Simulation summary

Q: What does Boltzmann equation in r2SCAN+U give for Ba3Y2Cu2PtO10 in C2/m (remark: without scattering by spins)?
A: The ratio of maximum to minimum directional lattice thermal conductivity at 300 K from the Boltzmann transport equation with r2SCAN+U is 1.50, the lowest directional κ<sub>L</sub> at 300 K (r2SCAN+U, phonon BTE) is 2.78 W m-1 K-1 and the r2SCAN+U direction-averaged lattice thermal conductivity κ<sub>L</sub> at 300 K is 3.60 W m-1 K-1.

Task: estimate the r²SCAN result for ErNi6Si4 in P-6m2.
Answer: ħω_p (r²SCAN) 3.49 eV, r2SCAN resistivity of a square wire of width 8 nm at 300 K 25.9 μΩ·cm, Ziman resistivity ρ<sub>e</sub>-ph at T = 77 K (r²SCAN) 3.01 μΩ·cm, Drude mean free time of electrons at 300 K from the r2SCAN functional 16.1 fs, phonon-limited TCR at 300 K 0.389 % per K and ratio of the largest to the smallest principal resistivity calculated with r2SCAN 1.78

Q: What does r²SCAN give for Li<sub>3</sub>Ag<sub>2</sub>F<sub>4</sub> in P-3m1, trigonal?
A: The volume is 10.2 Å³/atom.

Task: estimate the r²SCAN result for CsBaTaWO<sub>6</sub> in F-43m, cubic.
Answer: optical transmission window width above the lowest-energy plasmon 0.16 eV, metric chroma (C*) 34, lightness in CIE L*a*b* colour space 38, a* 30, colour coordinate b* 17 and minimum plasma frequency over polarization directions 0.95 eV

Task: estimate the HSE06 with spin-orbit coupling result for (NH<sub>4</sub>)<sub>3</sub>Pb<sub>3</sub>BiTe<sub>4</sub>F<sub>4</sub> in R3m, rhombohedral.
Answer: HSE06 overall share of conduction-band-edge spins along a single axis 50 %, valley splitting energy at the top of the valence band with the HSE06 hybrid functional 0.000 meV and HSE06 lowest direct band gap minus fundamental band gap, both including spin–orbit coupling 0.00 eV

Task: estimate the r²SCAN result for TaNb<sub>2</sub>HO<sub>3</sub> in P4/mmm, tetragonal.
Answer: volume 10.8 Å³/atom

Q: What does r2SCAN+U, at 300 K with vibrations give for CuBe3AlO5 in R3m?
A: The atomic volume at 300 K with phonon contributions (r2SCAN+U) is 8.11 Å³/atom.

Q: What does r2SCAN+rVV10 with the gap of HSE06, with independent particles give for ordered In<sub>0.8</sub>Ga<sub>0.2</sub>N in P4<sub>2</sub>/mnm, tetragonal (gap: HSE06, wavelength: 193, period: 100, width: 30, height: 170)?
A: The optical constant n of the film at a wavelength of 193 nm is 2.21 and the thin-film extinction coefficient (k) at λ = 193 nm is 1.15.

Task: estimate the r2SCAN+rVV10 result for CsDyS<sub>2</sub> in R-3m, rhombohedral.
Answer: κ<sub>ph</sub>,a (300 K, r2SCAN BTE) 4.59 W m-1 K-1, b-axis lattice thermal conductivity at 300 K from the Boltzmann transport equation with r2SCAN 4.59 W m-1 K-1, lattice thermal conductivity κ<sub>L</sub> in the c direction at 300 K from the phonon BTE with the r2SCAN functional 2.95 W m-1 K-1, phonon mean free path at which the normalized cumulative κ<sub>L</sub> reaches 0.5 (BTE with r2SCAN, T = 300 K) 27.7 nm, isotope-pure κ<sub>ph</sub> at T = 300 K, averaged over directions (BTE, r2SCAN) 4.06 W m-1 K-1 and four-phonon contribution to the total scattering rate of heat-carrying phonons at 300 K (BTE, r2SCAN) 13.0 %

Task: estimate the r²SCAN result for SrFe2O4 in Pca21.
Answer: heat of formation -2.15 eV per atom

Q: What does r²SCAN give for MnCrN<sub>2</sub> in P4/mmm, tetragonal?
A: The max. atomic moment is 3.33 Bohr magnetons, the magnetization is 0.00 T, the Fermi-level spin polarization magnitude is 0.00 % and the magnetic energy difference ΔE = E<sub>other</sub> − E<sub>FM</sub> (lowest-energy other order) is -133 meV per magnetic atom.

Task: estimate the HSE06, on the structure from r2SCAN, of the electrons alone, at long wavelengths result for ZnCo<sub>3</sub>Te<sub>4</sub> in P-43m, cubic.
Answer: HSE06 refractive index 2.799 and birefringence Δn calculated with HSE06 0.000

Task: estimate the r²SCAN result for NH<sub>4</sub>LiSeO<sub>4</sub> in Pna2<sub>1</sub>, orthorhombic.
Answer: energy separation to the next conduction band at the CBM 1.08 eV, minimum splitting between the top two valence bands near the VBM 0.00 eV, smallest principal effective mass of holes 5.93 m_0, hole effective mass in the heaviest direction 23.78 m_0, energy separation between the VBM and the opposite-spin valence band edge 0.00 eV and energy separation to the next band at the valence band maximum 0.11 eV

Q: What does r²SCAN give for GdLuO<sub>3</sub> in C2, monoclinic (remark: the magnetic order is undecided)?
A: The max. atomic moment is 6.85 Bohr magnetons, the magnetization is 0.00 T and the magnetic energy difference ΔE = E<sub>other</sub> − E<sub>FM</sub> (lowest-energy other order) is -2 meV per magnetic atom.

Task: estimate the a learned potential, on a structure that the potential relaxed and DFT didn't result for Li<sub>4</sub>B<sub>3</sub>C in P-6m2, hexagonal.
Answer: V<sub>MLIP</sub> (MLIP-relaxed geometry, not DFT-relaxed) 9.98 Å³/atom, MLFF formation energy E<sub>form</sub> of the MLFF-optimised structure without DFT re-optimisation -0.172 eV per atom and ΔE<sub>MLIP</sub> vs. competing phases (MLIP-relaxed, not DFT-relaxed) 114 meV per atom

Q: What does HSE give for tetragonal SiS2 in I-42d?
A: The calculated electronic band gap is 4.03 eV.

Task: estimate the r²SCAN result for ZnGeTeO6 in P321.
Answer: ρ<sub>calc</sub> 6.34 g cm⁻³, energy above the convex hull of competing phases -4 meV per atom and cohesive energy 4.17 eV per atom

Task: estimate the r²SCAN result for HfNb<sub>4</sub>C<sub>4</sub>N in I4/mmm, tetragonal.
Answer: heat of formation -0.89 eV per atom

Task: estimate the r²SCAN result for Pb4Cu2Se5 in C2/m.
Answer: volume 25.7 Å³/atom

When LaB2C2 (P4/mbm) is measured, the volume is 11.55 Å³/atom (diffraction).
Q: What does r²SCAN give for LaB<sub>2</sub>C<sub>2</sub> in P4/mbm, tetragonal?
A: The volume is 11.6 Å³/atom.

Q: What does r2SCAN+rVV10 with independent particles and HSE06's gap give for Na<sub>2</sub>Ca<sub>5</sub>Si<sub>4</sub>S<sub>8</sub> in P-3m1, trigonal?
A: The polarization anisotropy of the absorption onset is 1.92 eV, the electronic contribution to the relative permittivity at the independent-particle level is 5.70, the photovoltaic efficiency limit for an absorber thickness of 500 nm is 29.6 % and the α at λ = 589 nm is 2.11 per μm.

Q: What does r²SCAN give for Li2AuTaTe4 in C2/m?
A: The heat of formation is -0.43 eV per atom.

Task: estimate the r²SCAN result for Sm<sub>3</sub>Au<sub>3</sub>Bi<sub>4</sub> in I-43d, cubic.
Answer: orientationally averaged coefficient of linear thermal expansion α<sub>L</sub> at 300 K from fully quasiharmonic r²SCAN calculations 15.9 ppm/K and proportion of the positive part of the thermal expansion coefficient α at 300 K cancelled by phonons with Grüneisen parameter γ < 0, from the r2SCAN functional 0.00 %

Q: What does r²SCAN give for Pd3B2 in R-3c?
A: The magnetic moment is 0.00 μB per atom.

Task: estimate the r²SCAN result for HgPt2O6 in Pnnm.
Answer: magnetic moment 0.00 μB per atom

Measurements on Ag2GeS3 (Cmc21) find a smallest direct gap of 2.13 eV (powder, UV-vis diffuse reflectance).
Task: estimate the HSE result for Ag<sub>2</sub>GeS<sub>3</sub> in Cmc2<sub>1</sub>, orthorhombic.
Answer: calculated lowest direct bandgap 1.80 eV

Q: What does r²SCAN give for Y<sub>2</sub>Au<sub>6</sub>Cd(112) surface in I4/mmm, tetragonal?
A: The surface energy is 0.93 J/m2.

Q: What does Boltzmann equation in PET-MAD, on a structure that the potential relaxed and DFT didn't give for NaCaGa<sub>3</sub>P<sub>4</sub> in Pmm2, orthorhombic (temperature: 300)?
A: The κ<sub>C</sub>/(κ<sub>P</sub> + κ<sub>C</sub>) at 300 K (phonon BTE, ML potential) is 1.89 %, the proportion of heat-carrying phonon scattering due to 4-phonon interactions at 300 K (Peierls-Boltzmann equation, machine-learning force field) is 4.7 %, the MLIP-BTE mean free path Λ<sub>50</sub> at 50% thermal conductivity accumulation at 300 K is 49.2 nm, the lattice contribution to the a-axis thermal conductivity at 300 K (MLFF + BTE) is 9.25 W m-1 K-1, the MLIP-BTE κ<sub>l</sub> ∥ b at 300 K is 8.41 W m-1 K-1 and the lattice thermal conductivity κ<sub>L</sub> in the c direction at 300 K from the phonon BTE with a machine learning interatomic potential is 4.51 W m-1 K-1.

Task: estimate the r²SCAN result for Re<sub>3</sub>Ru<sub>4</sub>Pt in P-6m2, hexagonal.
Answer: heat of formation -0.13 eV per atom

Task: estimate the r2SCAN+rVV10, harmonic result for ordered Hf<sub>2</sub>BeGe<sub>0.5</sub>Si<sub>0.5</sub>Te in Imm2, orthorhombic.
Answer: minimum r2SCAN phonon frequency at cell-doubling zone-boundary points (negative if imaginary) 12 1/cm, max. phonon frequency at q = 0 (r2SCAN, without NAC) 620 1/cm, r2SCAN-calculated lowest optical vibrational frequency at Γ (minus sign for imaginary modes) 40 1/cm, average phonon frequency (r2SCAN) 236 1/cm, ZPVE (r²SCAN) 43.8 meV per atom and ratio of the frequencies just above and just below the lowest phonon gap in r2SCAN (1 for a gapless spectrum) 1.3

Task: estimate the strained cells' levels (r2SCAN, without spin-orbit coupling) result for Ba<sub>3</sub>SnS in Pnma, orthorhombic (temperature: 600, bands: hse06, carriers: holes, doping: 19).
Answer: deformation potential E<sub>def</sub> of the valence band 1.9 eV

Task: estimate the r²SCAN result for V<sub>2</sub>SiSe<sub>4</sub> in Pnma, orthorhombic.
Answer: calculated electronic band gap 1.36 eV